Computed values

crystal  space group  case  method  result  measured
perovskite-type LuRh$_{3}$B  -  (111) surface plane  DFT-r2SCAN  surface formation energy 2.30 J/m2  -
La2Cu6Al11  R-3m  -  DFT-r2SCAN  net spin moment 0.00 Bohr magnetons per atom  -
potassium tetrafluoroargentate(III)  I4/mcm  -  QSGW  lowest direct quasiparticle bandgap at the QSGW level 7.93 eV  -
Ni$_{2}$FeAl  Fm$\bar{3}$m  -  DFT-PBEsol  cell volume per atom 11.4 Å³/atom  -
strontium manganite  P6$_{3}$/mmc  -  DFT-r2SCAN  computed band gap 2.69 eV  SrMnO3 (4H hexagonal perovskite, P63/mmc): band gap = 2.5 eV (film, UV-Vis transmission)
WRe$_{2}$B  Cmcm  -  DFT-r2SCAN  elastic shear modulus 193 GPa; modulus of elasticity 494 GPa  -
cobalt oxyfluoride  Pnma  -  r2SCAN+U  ΔH$_{f}$ -1.59 eV atom⁻¹  -
Pr$_{2}$Co$_{2}$Al  C2/c  -  DFT-PBE  ΔH$_{f}$ -0.22 eV atom⁻¹  -
RbBi$_{2}$F$_{7}$  Cmmm  -  G0W0 with spin-orbit coupling  computed band gap 5.54 eV  -
ScMgAl  Cmmm  (131) surface plane  DFT-r2SCAN  workfunction 3.67 eV  -
tetragonal Cs2CeI6  P4/mnc  spin polarisation off  DFT-PBE  D$_{calc}$ 4.20 g cm⁻³; E$_{coh}$ 2.92 eV atom⁻¹  -
ZnHfN$_{2}$  R$\bar{3}$m  -  DFT-r2SCAN  computed minimum direct band gap 1.64 eV  -
Ni$_{6}$Be$_{3}$Si  P4/mmm  -  DFT-r2SCAN  cell volume per atom 9.4 Å³/atom  -
Sc2SnF8  Cmc21  -  r2SCAN+rVV10  elastic shear modulus 21 GPa; modulus of elasticity 51 GPa  -
Ca$_{2}$Ge$_{2}$ICl$_{5}$  P3m1  -  DFT-r2SCAN  cell volume per atom 30.5 Å³/atom  -
Ra$_{2}$MnReO$_{6}$  Fm$\bar{3}$m  -  DFT-r2SCAN  ΔH$_{f}$ -2.42 eV atom⁻¹  -